hcp Cd by rVV10 -> isotropic shear modulus 7.75 GPa, isotropic Young's modulus 21.8 GPa, isotropic Poisson's ratio 0.409, elastic constant C11 63.5 GPa, elastic constant C12 47.8 GPa, elastic constant C13 31.7 GPa; vs experimental value: shear modulus = 24.8 GPa (single crystal, maximum over crystal directions), Young's modulus = 61.8 GPa (single crystal, Hill average of measured single-crystal constants), Poisson's ratio = 0.309 (single crystal, Hill average of measured single-crystal constants), C11 = 121 GPa (hexagonal, single crystal, 293 K, isothermal), C12 = 39.8 GPa (single crystal, 298 K), C13 = 39.9 GPa (hexagonal, single crystal, 300 K)
crocoite (CrPbO4) by rev-vdW-DF2 -> isotropic shear modulus 21.3 GPa, isotropic Young's modulus 55.8 GPa, isotropic Poisson's ratio 0.309, elastic constant C11 107 GPa, elastic constant C12 21.4 GPa, elastic constant C13 30.5 GPa
InPS4 (I-4), on the r2SCAN structure by B3LYP -> computed least direct gap 3.91 eV; vs experimental value: band gap = 3.44 eV
FeKO2 (Pbca) by BLYP (remark: in its own antiferromagnetic order) -> net magnetic moment 0.0 μB/atom